{"compound": "monoclinic Zn6Cd2S6TeSe", "space_group": "Pm", "method": "PET-OMat-S (machine-learned potential)", "volume [Å³/atom]": 23}
{"compound": "orthorhombic ZnMgGeS4", "space_group": "Imma", "method": "DFT (PBEsol)", "volume [Å³/atom]": 19}
{"compound": "rhombohedral Pb5S4Se", "space_group": "R-3m", "method": "DFT (PBE)", "volume [Å³/atom]": 28}
{"compound": "monoclinic GaAlIn3Sc3N8", "space_group": "Cm", "method": "PET-OMAD-S (machine-learned potential)", "volume [Å³/atom]": 11}
{"compound": "Hf2SnGeO8", "space_group": "I-4m2", "method": "MACE-MPA-0 (machine-learned potential)", "volume [Å³/atom]": 13}
{"compound": "orthorhombic Pb4Te3Se", "space_group": "Pmmm", "method": "SevenNet-0 (machine-learned potential)", "volume [Å³/atom]": 34}
{"compound": "orthorhombic Ag2Se", "space_group": "P212121", "method": "PET-MAD-S 1.6 (machine-learned potential)", "volume [Å³/atom]": 20, "observed": "volume 19.86 Å³/atom (290 K, diffraction)"}
{"compound": "tetragonal NbTaTiC3", "space_group": "I4mm", "method": "DFT (PBEsol)", "volume [Å³/atom]": 11}
{"compound": "rhombohedral Ta2LiKO6", "space_group": "R3", "method": "DFT (r2SCAN)", "volume [Å³/atom]": 12}
{"compound": "In4SbP3", "space_group": "P-43m", "method": "revPBE+D3(BJ)", "volume [Å³/atom]": 28}
{"compound": "monoclinic MoWCrO9", "space_group": "P2/m", "method": "PET-MAD-S 1.6 (machine-learned potential)", "volume [Å³/atom]": 14}
{"compound": "monoclinic CdGeS2", "space_group": "Pm", "method": "DFT (PBEsol)", "volume [Å³/atom]": 20}